Calculated properties

We ran DFT (LDA) on hexagonal CdKCO₃F (P6̄m2) (6 GPa) and found that its theoretical direct gap E_g,dir is 2.092 eV. Experiment gives CdKCO3F (P-6m2) at ambient pressure an optical gap of 5.46 eV (powder, UV-vis diffuse reflectance). When rhombohedral C₄F₆ (R3̄m) (3 GPa) is calculated with M08-SO, the theoretical direct gap E_g,dir is 10.72 eV. When monoclinic C₈H₇PO₂ (P2₁) is calculated with DFT (r2SCAN), the theoretical direct gap E_g,dir is 2.818 eV. We ran MGGAC on Al8P7As (Fmm2) (on the lattice of Ga8P7As) and found that its theoretical direct gap E_g,dir is 2.323 eV. When tetragonal AlNa₂H₅ (P4/mmm) (biaxially strained by +1.2% in the (110) plane) is calculated with DD-PBE0, the theoretical direct gap E_g,dir is 4.646 eV and the median optical transition energy E_med is 9.600 eV. When triclinic GaAl₃P₄S₁₂Se₄ (P1) (biaxially strained by +1% in the (001) plane) is calculated with hybrid DFT (HSE06), the theoretical direct gap E_g,dir is 3.309 eV. When R-Nb₂O₅ is calculated with B3LYP, the theoretical direct gap E_g,dir is 4.794 eV. Measurements on Nb2O5 (orthorhombic T-phase, Pbam) find a band gap of 3.42 eV (powder, UV-vis spectroscopy). When trigonal Be₅Hg₃S₇Se (P3m1) is calculated with CAM-B3LYP, the theoretical direct gap E_g,dir is 4.089 eV.